Q: What does HISS give for a (10$\bar{1}$0)-oriented surface of trigonal PbSnS$_2$ [P$\bar{3}$m1] (t$_{film}$ = 8.3 Å) (remark: doubtful: the cells may differ in a second way, such as a distortion that only some of them made, so their differences needn't come from the stated change)?
A: The calculated minimum direct band gap is 0.988 eV.

Q: What does HISS give for the (110) surface of FrTlCl3 [Fm-3m] (7.8 Å film)?
A: The calculated minimum direct band gap is 3.655 eV.

Task: estimate the DFT (PBEsol) result for tetragonal MgLa$_2$SiO$_6$ [I4/m].
Answer: calculated minimum direct band gap 3.643 eV

Task: estimate the HSE06 hybrid DFT result for a (110)-oriented surface of tetragonal Ag$_2$ClBr [I$\bar{4}$2d] (t$_{film}$ = 8.5 Å).
Answer: calculated minimum direct band gap 2.822 eV

Q: What does r2SCAN meta-GGA give for the (010) surface of ScNbO4 [C2/c] (15.7 Å film) (remark: doubtful: the cells may differ in a second way, such as a distortion that only some of them made, so their differences needn't come from the stated change)?
A: The calculated minimum direct band gap is 3.835 eV.
When bulk ScNbO4 (monoclinic wolframite-type, P2/c) is measured, the band gap is 4.8 eV (powder, UV-vis diffuse reflectance).

Task: estimate the HSE06 hybrid DFT result for a (100) surface slab of LaAgAsF (with a thickness of about 8 Å, orientation given in the ordered crystal's own axes).
Answer: calculated minimum direct band gap 0.315 eV

Q: What does DFT (PBEsol) give for trigonal CeTi$_2$O$_6$ [P$\bar{3}$1m]?
A: The calculated minimum direct band gap is 1.717 eV.
Experimentally, CeTi2O6 (C2/m) has a band gap of 2.7 eV.

Task: estimate the HISS result for ScIn2N3 [P-3m1].
Answer: calculated minimum direct band gap 2.991 eV and m$_h$* (harmonic average over directions) 0.415 m_0

Task: estimate the HSE03 result for a (110)-oriented surface of cubic PdTl$_2$F$_6$ [Fm$\bar{3}$m] (t$_{film}$ = 6.0 Å).
Answer: calculated minimum direct band gap 3.663 eV

Task: estimate the BEEF-vdW result for Hg2Zn3S5 [Imm2].
Answer: calculated minimum direct band gap 0.761 eV

Task: estimate the r2SCAN meta-GGA result for the (111) surface of vacancy-ordered double perovskite Rb2ZrCl6 [Fm-3m] (5.8 Å film).
Answer: calculated minimum direct band gap 4.202 eV

Task: estimate the r2SCAN+D3(BJ) result for a (101)-oriented surface of tetragonal Rb$_4$SSe [P4/mmm] (t$_{film}$ = 13.5 Å).
Answer: calculated minimum direct band gap 2.231 eV

Task: estimate the DFT-LDA result for a (10$\bar{1}$0)-oriented surface of trigonal SrCa$_2$O$_3$ [P$\bar{3}$m1] (t$_{film}$ = 6.0 Å).
Answer: calculated minimum direct band gap 1.225 eV

Q: What does HISS+SOC give for a (100)-oriented surface of tetragonal CaZrV$_2$O$_8$ [I$\bar{4}$m2] (t$_{film}$ = 3.5 Å)?
A: The calculated minimum direct band gap is 5.141 eV.

Task: estimate the MGGAC result for a (001) surface slab of Na$_2$TiO$_3$ (approximately 8 Å thick, with Ag on the outermost Na sites).
Answer: calculated minimum direct band gap 2.948 eV

Q: What does DFT (PBEsol) give for a (11$\bar{2}$0)-oriented surface of trigonal Mg$_2$HgZnTe$_4$ [P3m1] (t$_{film}$ = 11.2 Å)?
A: The calculated minimum direct band gap is 1.439 eV.

Q: What does r2SCAN meta-GGA give for monoclinic Ba$_2$Cu$_2$HfS$_5$ [C2/m]?
A: The calculated minimum direct band gap is 0.661 eV.

Q: What does r2SCAN meta-GGA give for a (10$\bar{1}$0)-oriented surface of hexagonal magnesium nitride [P6$_3$/mmc] (t$_{film}$ = 12.0 Å)?
A: The calculated minimum direct band gap is 0.643 eV.
Experimentally, bulk Mg3N2 (Ia-3) has a band gap of 2.8 eV.

Q: What does HSE06@PBE give for a (010)-oriented surface of monoclinic Ga$_4$AlAs$_5$ [Cm] (t$_{film}$ = 8.1 Å)?
A: The calculated minimum direct band gap is 1.974 eV.
As measured, Al0.2Ga0.8As (alloy, F-43m) has a band gap of 1.76 eV (film, low temperature, -400 mV bias, photocurrent onset).

Task: estimate the HSE06 hybrid DFT result for a (110)-oriented surface of α-lithium oxide (t$_{film}$ = 11.3 Å).
Answer: calculated minimum direct band gap 4.767 eV

Q: What does HSE06 hybrid DFT give for a (010)-oriented surface of monoclinic MgCd$_3$SSe$_3$ [Cm] (t$_{film}$ = 8.5 Å)?
A: The calculated minimum direct band gap is 2.789 eV.

Q: What does HSE06 hybrid DFT give for a (10$\bar{1}$0)-oriented surface of hexagonal Cd$_3$S$_2$Te [P6$_3$mc] (t$_{film}$ = 11.1 Å)?
A: The calculated minimum direct band gap is 1.523 eV.

Task: estimate the HSE06 hybrid DFT result for a (010)-oriented surface of monoclinic AgCd$_2$GaSe$_4$ [Cm] (t$_{film}$ = 8.4 Å).
Answer: calculated minimum direct band gap 2.045 eV
As measured, bulk AgCd2GaSe4 (Pmn21) has a band gap of 1.7 eV (293 K, optical absorption edge).

Q: What does HSEsol give for monoclinic Cd$_3$O$_2$S [Cc]?
A: The calculated minimum direct band gap is 1.036 eV.

Task: estimate the HSE12s result for triclinic In$_2$Al$_2$AsSb$_3$ [P1].
Answer: calculated minimum direct band gap 0.808 eV and m$_h$* (harmonic average over directions) 0.146 m_0

Q: What does HSE06 hybrid DFT give for rhombohedral Sr$_2$YSbO$_6$ [R$\bar{3}$]?
A: The calculated minimum direct band gap is 5.973 eV.

Q: What does HSEsol+SOC give for a (100)-oriented surface of orthorhombic Ga$_2$STe$_2$ [Imm2] (t$_{film}$ = 6.2 Å)?
A: The calculated minimum direct band gap is 2.184 eV.

Task: estimate the rSCAN result for the (11-20) surface of Ca2NBr [R-3m] (3.7 Å film).
Answer: calculated minimum direct band gap 1.353 eV

Q: What does r2SCAN+rVV10 give for a (11$\bar{2}$0)-oriented surface of rhombohedral InSbSnS [R3m] (t$_{film}$ = 7.1 Å)?
A: The calculated minimum direct band gap is 0.875 eV.

Q: What does HSE06 hybrid DFT give for a (100)-oriented surface of tetragonal Cd$_4$HgTe$_5$ [I$\bar{4}$m2] (t$_{film}$ = 6.9 Å)?
A: The calculated minimum direct band gap is 1.953 eV.
Experimentally, bulk Cd4HgTe5 (alloy, F-43m) has a band gap of 1.05 eV (300 K, optical transmission).

Task: estimate the SCAN result for a 2D sheet of trigonal HfSn$_2$S$_6$ [P$\bar{3}$1m] (3-layer-thick film).
Answer: calculated minimum direct band gap 1.306 eV

Q: What does HISS give for a 2D sheet of orthorhombic AgHS [Aem2] (1L)?
A: The calculated minimum direct band gap is 3.551 eV and the m$_h$* (harmonic average over directions) is 0.442 m_0.